Computed values

Pb$_{2}$BiTe$_{2}$Se$_{2}$ (C2/m)
functional: r2SCAN+rVV10
formation energy: -0.38 eV/atom

Cd2BeTe3 (Cc)
functional: strained cells' levels (r2SCAN, without spin-orbit coupling)
electron deformation potential: 5.7 eV

K2AuSb (Cmcm)
functional: r2SCAN's bands fitted to HSE06's (with spin-orbit coupling)
band gap used in the calculation (HSE06 with spin-orbit coupling): 1.39 eV

Sb$_{2}$AsSe$_{2}$ (C2/m)
functional: DFT-HSE06
calculated minimum direct energy gap: 0.56 eV

magnesium aluminate spinel, temperature: 300
functional: Boltzmann equation in the hybrid HSE06
mean phonon thermal conductivity at room temperature from Boltzmann transport with the HSE06 hybrid functional: 36.16 W m-1 K-1
min. principal κ$_{L}$ (300 K, BTE, HSE06): 36.16 W m-1 K-1
max-to-min anisotropy ratio of the phonon thermal conductivity at room temperature from HSE06 BTE calculations: 1.00
average phonon broadening relative to mode frequency at room temperature from the BTE with the HSE06 hybrid functional: 0.80 %
off-diagonal share of the lattice thermal conductivity at room temperature in an HSE06 BTE calculation: 3.00 %
experimental value: thermal conductivity = 23 W/(m K) (single crystal, 303 K, digitized by NIST from a figure with several data sets)

ScNi2In2 (P-3m1)
functional: r2SCAN+rVV10
magnetization M: 0.00 μ_B/atom

copper manganese oxide (CuMnO$_{2}$) (C2/m)
functional: DFT-HSE06
phonon mean-free-path at a normalised accumulated thermal conductivity of 0.5 at room temperature (Peierls–Boltzmann equation, HSE06): 93.7 nm
fraction of the scattering of heat-carrying phonons arising from four-phonon (4ph) processes in an HSE06 Boltzmann transport calculation at room temperature: 13.1 %

Sc$_{2}$O$_{3}$ (scandium oxide) (R$\bar{3}$c)
functional: Boltzmann equation in the hybrid HSE06
off-diagonal share of the lattice thermal conductivity at room temperature in an HSE06 BTE calculation: 3.17 %
max-to-min anisotropy ratio of the phonon thermal conductivity at room temperature from HSE06 BTE calculations: 1.01
min. principal κ$_{L}$ (300 K, BTE, HSE06): 15.49 W m-1 K-1
HSE06 average phonon linewidth-to-frequency ratio at room temperature: 1.4 %
mean phonon thermal conductivity at room temperature from Boltzmann transport with the HSE06 hybrid functional: 15.55 W m-1 K-1
experimental value: Sc2O3 (bixbyite, Ia-3): thermal conductivity = 17 W/(m K) (298 K)

K3CaHP2O8 (C2/m)
functional: HSE06+D3
formation energy: -2.54 eV/atom

Cs$_{3}$IO$_{5}$ (Cmcm)
functional: r2SCANh
V/N: 22.0 Å3/atom

titanium gallium boride (Ti$_{5}$Ga$_{3}$B) (P6$_{3}$/mcm), (10$\bar{1}$2) surface plane
functional: DFT-r2SCAN
surface energy per unit area: 2.07 J/m2

La$_{8}$Ge$_{5}$S (I$\bar{4}$)
functional: phonons alone in r2SCAN, at 300 K
electron λ$_{mfp}$ (300 K, r2SCAN, any SOC correction applied): 1.1 nm
intrinsic (phonon-limited) resistivity ρ$_{e}$-ph at room temperature (r²SCAN plus SOC correction, if any): 350.05 μΩ cm